DFT results

1. orthorhombic ordered Fe5Al0.5Ga2.5 (space group Immm, No. 71): DFT (r2SCAN) (remark: doubtful: it relaxed to a cell whose proportions differ from the given one's by over 8%) atomic volume 12.6 Å3/atom
2. rhombohedral Be4NaP3 (space group R-3m, No. 166): SevenNet-l3i5 (machine-learned potential) atomic volume 14.5 Å3/atom
3. tetragonal RuW6Ta (space group P4/mmm, No. 123): vdW-DF3-opt1 atomic volume 15.8 Å3/atom
4. Mn2Ni5Si (space group Pbam): DFT (r2SCAN) atomic volume 11.3 Å3/atom
5. orthorhombic ordered Ga0.125Al0.875As (space group Pmm2, No. 25): DFT-PBEsol atomic volume 22.9 Å3/atom
6. rhombohedral FeKF6 (space group R-3, No. 148): DFT (r2SCAN) atomic volume 13.4 Å3/atom
7. FeNi3 (space group I4/mmm): DFT-PBEsol atomic volume 10.6 Å3/atom [measured: FeNi3 (Pm-3m): volume = 11.14 Å³/atom (diffraction)]
8. orthorhombic PtCoRh6 (space group Cmmm, No. 65): DFT-PBEsol atomic volume 13.4 Å3/atom
9. triclinic C10H6N2O4 (space group P-1, No. 2), external pressure of 4.5 GPa: optPBE-vdW atomic volume 8.6 Å3/atom [measured: C10H6N2O4 (P-1) at ambient pressure: volume = 10.78 Å³/atom (diffraction)]
10. monoclinic RuAsSe (space group P21, No. 4), under biaxial strain of +3% in the (001) plane: hybrid DFT (HSE06) atomic volume 18.1 Å3/atom
11. tetragonal Au2LaSbAs (space group P4/nmm, No. 129): HSE12s atomic volume 23.5 Å3/atom
12. tetragonal FeWV (space group P4/nmm, No. 129): LAK (remark: doubtful) atomic volume 14.5 Å3/atom
13. trigonal Mo4Ti5 (space group P-3m1, No. 164), under biaxial strain of +2.4% in the (10-10) plane: DFT-PBEsol atomic volume 15.8 Å3/atom
14. tetragonal Al2Ru (space group I4/mmm, No. 139), under uniaxial strain of +0.5% in the [001] direction: DFT-PBEsol atomic volume 13.7 Å3/atom
15. rhombohedral Pd3Co3Fe (space group R3m, No. 160): EAM (force field) atomic volume 13.0 Å3/atom
16. monoclinic Bi3PtNi (space group P21/m, No. 11): DFT-PBEsol atomic volume 22.8 Å3/atom
17. triclinic CH3N3O2S (space group P-1, No. 2): r2SCAN+rVV10 atomic volume 10.9 Å3/atom [measured: volume = 11.45 Å³/atom (120 K, diffraction)]
18. trigonal BiIn2Au2 (space group P-3m1, No. 164): PET-OMAD-S (machine-learned potential) atomic volume 24.4 Å3/atom
19. tetragonal PtS (platinum(II) sulfide) (space group P42/m, No. 84), under biaxial strain of -2% in the (100) plane: hybrid DFT (HSE06) atomic volume 16.7 Å3/atom [measured: unstrained PtS (P42/mmc): volume = 18.36 Å³/atom (diffraction)]
20. orthorhombic ordered Mg0.5Cd0.5Se (space group Amm2, No. 38): hybrid DFT (HSE06) atomic volume 29.2 Å3/atom
21. orthorhombic Ni2PtCo2Mn3 (space group Fmm2, No. 42), under biaxial strain of -2.4% in the (001) plane: DFT-PBEsol (remark: doubtful) atomic volume 11.2 Å3/atom
22. tetragonal ordered ScW0.5Mo0.5 (space group P4mm, No. 99): DFT (r2SCAN) atomic volume 19.7 Å3/atom
23. tetragonal AlPt7Ge2 (space group I4/mmm, No. 139): PET-OMat-S (machine-learned potential) atomic volume 16.3 Å3/atom
24. Hf4AuHgC2 (space group P-6m2): PET-OMAD-S (machine-learned potential) atomic volume 16.4 Å3/atom